According to MS2, tetragonal SnS3 (P4/nmm) has a DOS within ~0.2 eV of EF of 0.258 states/eV per atom.
At the WC level, V5Pd (C2/m) shows a DOS within ~0.2 eV of EF of 0.941 states/eV per atom.
According to PET-OMat-S+D3(BJ) (machine-learned potential), triclinic C22H10Cl4N2 (P-1) (at 1.5 GPa) has a cell volume per atom of 11 Å^3/atom. Experimentally, C22H10Cl4N2 (P-1) at ambient pressure has a volume of 12.57 Å³/atom (174 K, diffraction).
According to MACE-MPA-0 (machine-learned potential), orthorhombic CoNiSi4 (Pmmn) (-3% biaxial strain parallel to (100)) has a cell volume per atom of 13 Å^3/atom.
At the DFT-PBEsol level, tetragonal Ba8LaYS10 (P4) shows an E_f of -2.1 eV per atom.
According to N12, rhombohedral ordered AlP0.4As0.2Sb0.4 (R3m) (ordered R3m structure with 21% unlike-atom pairs) (remark: doubtful: it includes the strain energy of another functional's geometry) has an E_f of -0.2 eV per atom.
According to DFT-r2SCAN, rhombohedral PbHgSSe (R-3m) has a cell length a of 4.152 Å, a c-axis lattice parameter of 40.20 Å, a volumetric mass density of 8.611 g/cm³ and an average nearest-neighbor distance of 2.895 Å.
At the MACE-MPA-0+D3(BJ) (machine-learned potential) level, CaRhO6Br (P312) shows a Voigt–Reuss–Hill shear modulus of 41.41 GPa, a Young's modulus (Voigt–Reuss–Hill average) of 105.0 GPa, an elastic stiffness coefficient c11 of 165.9 GPa, an elastic stiffness coefficient c12 of 58.84 GPa, an elastic stiffness coefficient c13 of 45.82 GPa and an elastic stiffness coefficient c33 of 85.85 GPa.